Calculated properties

| Formula | Space group | Case | Theory | Result | measured |
|---|---|---|---|---|---|
| trigonal Ga8TeSe4S3 | P3m1, #156 | -0.8% equibiaxial strain in (0001) | GW (G0W0@r²SCAN) | calculated direct band gap 1.492 eV | - |
| triclinic C20H14N4 | P-1, #2 | under 3 GPa pressure | SCC-DFTB+LJ (tight binding) | calculated direct band gap 2.235 eV | - |
| ZnPo | P63mc | +3% biaxial strain in the (0001) plane | HSE06 | calculated direct band gap 0.276 eV; strain-induced change in total energy 15.01 meV atom⁻¹; mean in-plane stress (negative in compression) 2.509 GPa | - |
| tetragonal AlCd2NaTe4 | I-42m, #121 | - | r²SCAN | calculated direct band gap 1.665 eV | - |
| monoclinic C6Cl4S6Fe2 | C2/m, #12 | under 2 GPa pressure | r²SCAN+rVV10+SOC | calculated direct band gap 2.006 eV | - |
| orthorhombic HfBa2OS3 | Immm, #71 | under biaxial strain of +1% in the (001) plane, other dimensions fixed | evGW0@r²SCAN | calculated direct band gap 3.271 eV | - |
| InS | Pnnm | +1.12% shear strain between [010] and [100] | r²SCANh | calculated direct band gap 2.667 eV; median of the energy distribution of optical transitions 5.298 eV | unstrained InS (orthorhombic, Pnnm): smallest direct gap 2.58 eV (single crystal, 10 K, optical absorption) |
| triclinic Au8SiGe3S12 | P1, #1 | - | HSE06 | calculated direct band gap 2.313 eV | - |
| C4H10F4GeS2 | P21/c | at 6 GPa | r²SCAN+rVV10 | calculated direct band gap 5.072 eV | - |
| monoclinic Pt2SnSe6 | C2/m, #12 | uniaxially strained by +1% along [010], zero transverse strain | HSE06+D3(BJ) | calculated direct band gap 1.517 eV | - |
| hexagonal AlBN2 | P-6m2, #187 | - | r²SCAN+rVV10 | calculated direct band gap 2.349 eV | - |
| rhombohedral ZrBi2CaO6 | R3, #146 | - | r²SCANh | calculated direct band gap 4.428 eV | - |
| tetragonal In3Ru | P42/mnm, #136 | uniaxially strained by +1% along [100], zero transverse strain | HSE06 | calculated direct band gap 1.121 eV; strain-induced change in total energy 0.873 meV atom⁻¹; σ_uniaxial (tensile > 0) 1.690 GPa | - |
| LiNbO3-type TaLiO3 | - | - | HSE06 | calculated direct band gap 5.333 eV | smallest direct gap 4.9 eV (298 K) |
| hexagonal BaSb | P-6m2, #187 | - | HSE06 | calculated direct band gap 1.424 eV | - |
| PbCd4Se2Te3 | I-4m2 | - | HSE06 | calculated direct band gap 1.521 eV | - |